[HSE06 with spin–orbit coupling] rhombohedral ordered GeTe0.25Se0.75 (R3m), holes: thermopower at 600 K for a doping level of 1e+18 cm⁻³ = 20 μV K⁻¹, thermopower at 600 K for a doping level of 1e+19 cm⁻³ = 246 μV K⁻¹, thermopower at 600 K for a doping level of 1e+20 cm⁻³ = 166 μV K⁻¹, thermopower at 600 K for a doping level of 1e+21 cm⁻³ = 65 μV K⁻¹
[r²SCAN] Y5Ge4 (Cmce): highest phonon energy ħω_max = 24 meV
[r²SCAN] hexagonal Zr5Ir3 intermetallic (P63/mcm): S11 + S12 at 0 K = 3.55 1/TPa, compliance coefficient S13 (0 K) = -1.91 1/TPa, compliance coefficient S33 (0 K) = 6.67 1/TPa
[r²SCAN] orthorhombic NaBF4: averaged Na self-IFC = 44 N/m, averaged B self-IFC = 610 N/m, averaged F self-IFC = 225 N/m
[HSE06 with spin–orbit coupling] tetragonal ZrGeO4 (I41/amd), electrons: thermopower at room temperature for a doping level of 1e+18 cm⁻³ = -447 μV K⁻¹, thermopower at room temperature for a doping level of 1e+19 cm⁻³ = -254 μV K⁻¹, thermopower at room temperature for a doping level of 1e+20 cm⁻³ = -98 μV K⁻¹, thermopower at room temperature for a doping level of 1e+21 cm⁻³ = -60 μV K⁻¹
[r²SCAN] cubic cesium aluminum oxide (CsAlO2) (Fd-3m): V/N = 16.8 Å^3/atom [expt.: volume = 16.60 Å³/atom (diffraction)]
[r2SCAN with spin–orbit coupling] tetragonal calcium gold fluoride (CaAu2F12) (P-4m2), holes: thermopower at 900 K for a doping level of 1e+18 cm⁻³ = 810 μV K⁻¹, thermopower at 900 K for a doping level of 1e+19 cm⁻³ = 612 μV K⁻¹, thermopower at 900 K for a doping level of 1e+20 cm⁻³ = 414 μV K⁻¹, thermopower at 900 K for a doping level of 1e+21 cm⁻³ = 214 μV K⁻¹
[r2SCAN with spin–orbit coupling] rhombohedral NH4Be2(BO3)F2 (R3), holes: maximum power factor divided by relaxation time at room temperature = 14 ×10¹⁰ W/(m K² s), maximum power factor divided by relaxation time at 600 K = 21 ×10¹⁰ W/(m K² s), maximum power factor divided by relaxation time at 900 K = 22 ×10¹⁰ W/(m K² s)
[HSE06 with spin–orbit coupling] valentinite (Sb2O3), holes: thermopower at 600 K for a doping level of 1e+18 cm⁻³ = 604 μV K⁻¹, thermopower at 600 K for a doping level of 1e+19 cm⁻³ = 408 μV K⁻¹, thermopower at 600 K for a doping level of 1e+20 cm⁻³ = 222 μV K⁻¹, thermopower at 600 K for a doping level of 1e+21 cm⁻³ = 95 μV K⁻¹
[r²SCAN] PtSe (P42/mmc), at 300 K: phonon thermal conductivity = 38 W m-1 K-1, κ_lat without phonon-isotope scattering = 39 W m-1 K-1, lattice thermal conductivity at a grain size of 100 nm = 15 W m-1 K-1, lattice thermal diffusivity = 21 mm²/s, ρc_v = 1.79 MJ/(m³ K), anharmonic linewidth/frequency (heat-capacity-weighted, %) = 0.34
[r²SCAN] scheelite-type CaSeO4: highest polar LO phonon frequency = 930 1/cm
[r²SCAN] monoclinic Bi2O2(SO4) (C2/c): Fröhlich α (electrons) = 2.40, E_b (electron polaron) = 122 meV, electron polaron effective mass = 0.93 mₑ, Fröhlich α (holes) = 4.18, polaron binding energy E_p (holes) = 219 meV, average LO phonon energy = 50 meV
[HSE06 with spin–orbit coupling] tetragonal ordered Sr0.8Ca0.2F2 (I4/m), holes: maximum power factor divided by relaxation time at room temperature = 19 ×10¹⁰ W/(m K² s), maximum power factor divided by relaxation time at 600 K = 25 ×10¹⁰ W/(m K² s), maximum power factor divided by relaxation time at 900 K = 26 ×10¹⁰ W/(m K² s)
[r²SCAN] NaNpF4 (I41/amd): absolute value of the spin moment μ_S at the Np site (SOC included) = 3.38 μB
[r²SCAN] rhombohedral cesium thallium oxide (CsTlO2) (R-3m), T = 300 K: phonon frequency below which 50% of the heat is carried = 65 1/cm, phonon frequency below which 90% of the heat is carried = 136 1/cm
[HSE06 with spin–orbit coupling] rhombohedral barium calcium palladium oxide (Ba3CaPdO6) (R-3c), electrons (remark: The electrons are so heavy that they may hop rather than move in bands, which the calculation assumes): thermopower at 600 K for a doping level of 1e+18 cm⁻³ = -812 μV K⁻¹, thermopower at 600 K for a doping level of 1e+19 cm⁻³ = -613 μV K⁻¹, thermopower at 600 K for a doping level of 1e+20 cm⁻³ = -415 μV K⁻¹, thermopower at 600 K for a doping level of 1e+21 cm⁻³ = -216 μV K⁻¹